Computed values

optB86b-vdW gives Sn₂PbSi (No. 11) (on the lattice of Sn2GeSi) a calculated band gap of 0.00 eV.
PBE gives rutile-type ZrO₂ (No. 136) (-1.2% biaxial strain in the (100) plane) a volume of 13.0 Å³/atom. When unstrained ZrO2 (P21/c) is measured, the volume is 11.72 Å³/atom (diffraction).
PET-OMat-S (machine-learned potential) gives CoPtMnNi (P4mm) (remark: doubtful: it relaxed to a cell whose proportions differ from the given one's by over 8%) a volume of 12.6 Å³/atom.
LDA gives In₂AlGaO₆ (No. 8) (+0.8% biaxial strain in the (001) plane) a calculated band gap of 1.71 eV.
LDA predicts that Heusler TiRu₂Al (No. 225) has a formation energy of -0.75 eV/atom.
PET-MAD-S 1.6 (machine-learned potential) gives a two-dimensional crystal of TaWS₄ (+1.5% biaxial strain in its plane) (remark: without LO-TO splitting) a highest zone-center phonon frequency of 387 cm-1.
LDA predicts that HfZr4N5 (R-3m) has a density of states within about 0.2 eV of the Fermi level of 0.341 states/eV per atom.
rSCAN gives PtAu (No. 166) a volume of 16.5 Å³/atom.